Calculated properties

According to LDA, RbBrF2 (No. 194) has a low-frequency dielectric constant of 5.0.

According to r²SCAN, α-ZnP2 (No. 96) has a low-frequency dielectric constant of 9.9. Experiment gives ZnP2 (P21/c) a static permittivity of 9.3 (along c).

At the GGA-PBEsol level, Ga7P6As (No. 160) (remark: doubtful) shows a low-frequency dielectric constant of 13.0.

According to r²SCAN, Sr3CaPb2Sn2O12 (No. 1) has a low-frequency dielectric constant of 18.6.

At the LDA level, In2SeCl4 (No. 139) (remark: doubtful) shows a low-frequency dielectric constant of 21.5.

At the GGA-PBEsol level, calcium lutetium tin oxide (CaLu2SnO6) (No. 146) shows a low-frequency dielectric constant of 13.1.

At the GGA-PBEsol level, calcium tin oxide (Ca2SnO4) (No. 62) shows a low-frequency dielectric constant of 9.4.

According to r2SCAN+D3(BJ), LiBSe2 (I-42d) has a low-frequency dielectric constant of 7.8.

At the GGA-PBEsol level, MgCd3TeS2Se (Pm) (remark: doubtful) shows a low-frequency dielectric constant of 9.8.

At the r²SCAN level, tetragonal BaO2 (No. 139) (uniaxial strain ∥ [001]: +1.5%) shows a low-frequency dielectric constant of 14.2. Experimentally, unstrained BaO2 (I4/mmm) has a static permittivity of 10.7 (298 K, at 2 MHz).

At the r²SCAN level, SrSnSeO6 (No. 149) (in the unit cell of SrSnTeO6) shows a low-frequency dielectric constant of 11.1.

According to r²SCAN, Ca2SiSe2S2 (No. 9) has a low-frequency dielectric constant of 11.9.